Computed values

Q: What does PBEsol+D3(BJ) give for MgSeO4 [Cmcm] ((001) in-plane biaxial strain of -1.5%)?
A: The theoretical Eg is 2.41 eV.

Task: estimate the GGA-PBEsol result for a sheet of InGaSSe (+0.5% biaxial strain in its plane).
Answer: directionally averaged hole effective mass (harmonic mean) 0.279 m_e, strain energy Es 0.286 meV atom⁻¹ and average in-plane stress (tensile positive) 0.410 N/m

Q: What does GGA-PBE give for KLuS2 [R-3m]?
A: The isotropic shear modulus μ (Hill approximation) is 30.11 GPa, the isotropic Young's modulus in the Voigt–Reuss–Hill (VRH) scheme is 74.18 GPa, the elastic stiffness constant C11 is 96.51 GPa, the elastic stiffness constant C12 is 25.00 GPa and the elastic stiffness constant C13 is 23.54 GPa.

Task: estimate the GGA-PBEsol result for ScBa2Cu3O7 [Pmmm] (pressurized to 2 GPa).
Answer: distance from Cu to its farthest first-shell neighbor 1.927 Å and change in cell volume -1.532 %

Q: What does GFN1-xTB (tight binding) give for ZrMoS4 [P-6m2] (-1.5% uniaxial strain along [11-20])?
A: The strain energy Es is 1.474 meV atom⁻¹ and the σ (uniaxial, tension positive) is -1.632 GPa.

Q: What does LDA give for ordered InSe0.75S0.25 [P3m1]?
A: The mean atomic volume is 27.5 Å³/atom.

Q: What does HSE06@PBE give for ordered Mg0.5Zn0.5Te [P-4m2] ((001) plane strained biaxially by +3%, remaining dimensions unchanged)?
A: The theoretical Eg is 2.12 eV.

Q: What does RPBE give for RbPb2PBr2 [P-6m2] ((0001) in-plane biaxial strain of +1%)?
A: The softest optical mode frequency at q = 0 (negative if unstable) is 24.86 cm-1.

Q: What does r²SCAN give for AlAs [F-43m] (in the AlP lattice) (remark: without LO-TO splitting)?
A: The highest-frequency Γ mode without LO–TO splitting is 404 cm-1.
In experiments on unstrained AlAs (zinc blende, F-43m), the highest zone-centre phonon is 363 cm⁻¹ (Raman).

Task: estimate the GGA-PBEsol result for a sheet of Pt3TeS2Se3.
Answer: theoretical Eg (direct) 1.528 eV

Task: estimate the LDA result for a free-standing 2D crystal of GeSSe (+2.4% in-plane uniaxial strain perpendicular to the shortest lattice vector, other dimensions fixed) (remark: doubtful).
Answer: workfunction 5.70 eV

Task: estimate the r²SCAN result for SnSi2 [Imma].
Answer: average DOS within approximately ±0.2 eV of the Fermi level 0.093 states/eV per atom

Q: What does GGA-PBEsol give for FeB-type YNi [Pnma] ((100) in-plane biaxial strain of +1.5%)?
A: The average DOS within approximately ±0.2 eV of the Fermi level is 0.755 states/eV per atom, the strain energy Es is 2.952 meV atom⁻¹ and the mean biaxial stress (tension positive) is 1.588 GPa.

Task: estimate the GGA-PBE result for TmCo4B [P6/mmm].
Answer: a-axis lattice constant 4.971 Å and lattice parameter c 6.816 Å
When it is measured, a = 4.948, c = 6.862 Å (CeCo4B type, 298 K).

Task: estimate the SevenNet-0 (machine-learned potential) result for Sc4YN5 [Immm].
Answer: mean atomic volume 12.2 Å³/atom

Q: What does GGA-PBE give for ordered MnGa0.5Al0.5 [Pmmm] (AFM, alternating (100) planes)?
A: The net spin moment is 0.00 Bohr magnetons per atom.